Computed values

## HgLiRbTe (F$\bar{4}$3m)
SCAN results
average electron effective mass: 0.35 m_e

## LaO$_9$Sc$_5$ (Cm)
SevenNet-l3i5 (machine-learned potential) results
average volume per atom: 12.2 Å³ per atom

## B$_2$La$_2$O$_4$SSe (Cm)
DFT (LDA) results
remark: doubtful: it includes the strain energy of another functional's geometry
heat of formation: -2.74 eV/atom

## ordered Ba$_2$ZnSb$_{1.5}$P$_{0.5}$ (Cm)
DFT-HSE06 results
calculated energy gap: 0.95 eV

## RbK2InCl4 (P2/m)
DFT-HSE06 results
calculated E$_g$ (direct): 4.409 eV

## AgAuInMg (F$\bar{4}$3m), on the lattice of MgIrAgIn
DFT (LDA) results
mean density of states in a window of roughly ±0.2 eV centred on E$_F$: 0.214 states/eV per atom
average Fermi velocity: 13.57 10⁵ m/s

## SrGe2Br5Cl (Cm)
DFT-PBEsol results
average volume per atom: 32.3 Å³ per atom

## Ga$_4$Ir$_2$Sc (R$\bar{3}$m)
DFT-PBEsol results
average volume per atom: 15.8 Å³ per atom

## IrSeSn (P2$_1$/c)
DFT-HSE06 results
heat of formation: -0.53 eV/atom

## AgW$_7$ (C2/m)
r2SCAN+SOC results
mean density of states in a window of roughly ±0.2 eV centred on E$_F$: 0.381 states/eV per atom

## As4SOSe4 (Cm)
r2SCAN+D3(BJ) results
directionally averaged hole effective mass (harmonic mean): 0.756 m_e
largest normal-mode wavenumber at the simulation cell's Brillouin-zone center: 648.3 cm^-1

## OS$_7$Si$_4$ (P1)
DFT-HSE06 results
lattice constant a: 5.721 Å
length of lattice vector b: 5.736 Å
lattice parameter c: 7.970 Å
theoretical density: 2.245 g/cm³
⟨d$_{NN}$⟩: 1.994 Å
d$_{min}$(O–first shell): 1.622 Å

## CLa$_2$P$_3$ (Imm2)
DFT-r2SCAN results
lowest zone-center optical phonon frequency (negative if imaginary): -282.4 cm^-1

## Mg$_2$O$_7$V$_2$ (P$\bar{1}$)
DFT-PBEsol results
static dielectric constant ε$_0$: 12.6
experimental value: static permittivity = 10.5 (polycrystal, microwave dielectric measurement)

## GeNbSi2C3Sn (No. 8)
PET-MAD-S 1.6 (machine-learned potential) results
lowest zone-center optical phonon frequency (negative if imaginary): 125.2 cm^-1

## rhombohedral BN
rev-vdW-DF2 results
calculated E$_g$ (direct): 4.670 eV
experimental value: BN (hexagonal (layered), P63/mmc): smallest direct gap = 6.42 eV (film, 300 K, photocurrent excitation spectroscopy)